trigonal Te [P3221] (+3.6% uniaxial strain along [0001], other dimensions held) was studied in PET-MAD-S 1.6 (machine-learned potential) (remark: without LO-TO splitting), where its highest phonon wavenumber at q = 0 (without LO–TO splitting) equals 135 cm^-1. When unstrained Te (P3221) is measured, the highest zone-centre phonon is 141 cm⁻¹ (Raman at room temperature).
Ir2PtNiSi4 [Pm] was studied in rSCAN, where its DOS within ~0.2 eV of EF equals 0.224 states/eV per atom.
Within r2SCAN meta-GGA, rhombohedral PdIr [R-3m] (-2.4% biaxial strain in the (0001) plane) is found to have a volume per atom of 14.1 Å³ per atom.
Within HSE06 hybrid DFT, PbSnSe2 [R-3m] is found to have a calculated energy gap of 0.35 eV.
Within PET-OMat-S (machine-learned potential), cubic LAO [Pm-3m] (-3% uniaxial strain along [001], other dimensions held) is found to have an E_strained − E_unstrained of 11.10 meV per atom and a stress along the uniaxial loading direction (positive for tension) of -11.17 GPa.
Within DFT (PBE), tetragonal molybdenum (Mo) [I4/mmm] is found to have a volume per atom of 16.1 Å³ per atom. In experiments on Mo (Im-3m), the volume is 15.57 Å³/atom (diffraction).
An isolated sheet of ordered VSe1.5Te0.5 (on the lattice of Mo2Se3Te) was studied in DFT (PBEsol), where its max. atomic spin moment ms equals 0.944 μB.
trigonal Sn3S2Se [P-3m1] (+5.4% shear strain between [0001] and [1-100]) was studied in DFT (PBEsol), where its E_strained − E_unstrained equals 12.21 meV per atom and its stress in shear equals 2.975 GPa.
Within DFT (PBE), monoclinic ordered Hf0.25Ti0.75O2 [P2/m] (+2.4% biaxial strain in the (001) plane) is found to have an E_strained − E_unstrained of 12.17 meV per atom and a half-trace of the in-plane stress tensor (compression negative) of 7.370 GPa.
orthorhombic Pb2LaNbO6 [Pmm2] was studied in r2SCAN meta-GGA (remark: doubtful), where its harmonic average of the effective mass of holes over crystal directions equals 0.930 m₀.
CdTiCl6 [R-3m] was studied in rev-vdW-DF2, where its volume per atom equals 31.4 Å³ per atom.
hexagonal Hf2Al3C4 [P6_3/mmc] was studied in DFT (PBE), where its mass density equals 7.546 g/cc, its average nearest-neighbor distance ⟨dNN⟩ equals 2.106 angstrom, its lattice parameter along the a axis equals 3.337 angstrom, its c-axis lattice parameter equals 22.17 angstrom and its mean distance d_avg of the 6 nearest atoms from the Hf site equals 2.387 angstrom.
trigonal ZrMoN2 [P-3m1] was studied in r2SCAN+rVV10, where its DOS within ~0.2 eV of EF equals 0.343 states/eV per atom.
Within PET-OMat-S (machine-learned potential), tetragonal GdFe2Ge2 [I4/mmm] is found to have a lowest optical phonon frequency at Γ (imaginary shown as negative) of 108.7 cm^-1.
face-centered cubic tantalum was studied in DFT (PBEsol), where its mass density equals 16.50 g/cc, its average nearest-neighbor distance ⟨dNN⟩ equals 2.953 angstrom, its lattice parameter along the a axis equals 4.176 angstrom and its mean distance d_avg of the 12 nearest atoms from the Ta site equals 2.953 angstrom. Measurements on Ta (Im-3m) find a density of 16.65 g/cm³ (initial density of shock-compression samples).
Within r2SCAN meta-GGA, normal spinel zinc orthostannate is found to have a G_VRH of 53.72 GPa, an aggregate Young's modulus Y (VRH) of 146.1 GPa, an elastic tensor component C11 of 211.9 GPa, an elastic tensor component C12 of 155.4 GPa and an elastic tensor component C44 of 82.51 GPa.
Within r2SCAN meta-GGA, hexagonal Mn2InGaO5 [P6_3/mmc] is found to have a max. atomic spin moment ms of 4.490 μB.
Within MACE-MPA-0 (machine-learned potential), monoclinic NbWGeSi3 [Cm] (at 8 GPa) is found to have a volume per atom of 13.9 Å³ per atom.
Within DFT (PBEsol), monoclinic CdHg2Zn3O6 [Cm] is found to have a calculated energy gap of 0.00 eV.
trigonal antimony triiodide (+3% biaxial strain in the (0001) plane, other dimensions held) was studied in PBE+D3(BJ) (remark: without LO-TO splitting), where its highest phonon wavenumber at q = 0 (without LO–TO splitting) equals 159 cm^-1. Experimentally, unstrained SbI3 (R-3) has a highest zone-centre phonon of 177 cm⁻¹ (powder, Au mode, dispersed in Nujol, infrared absorption).
Within PET-MAD-S 1.6 (machine-learned potential), tetragonal ordered InTe0.5Se0.25S0.25 [I-4m2] is found to have a lowest optical phonon frequency at Γ (imaginary shown as negative) of -67.72 cm^-1.
TiO2 [P3121] (+1.5% uniaxial strain along [0001]) was studied in revPBE (remark: doubtful: it includes the strain energy of another functional's geometry), where its E_strained − E_unstrained equals 0.103 meV per atom.
Cu2ZnSnSe4 [I-42m] was studied in HSE06 hybrid DFT, where its calculated energy gap equals 0.48 eV. In experiments on Cu2ZnSnSe4 (kesterite, I-4), the band gap is 1.0 eV (approximate value).
Within r2SCAN meta-GGA, tetragonal barium triselenide (BaSe3) [P-42_1m] (+0.75% biaxial strain in the (001) plane) is found to have a volume per atom of 29.2 Å³ per atom. In the lab, unstrained BaSe3 (P-421m) shows a volume of 28.15 Å³/atom (diffraction).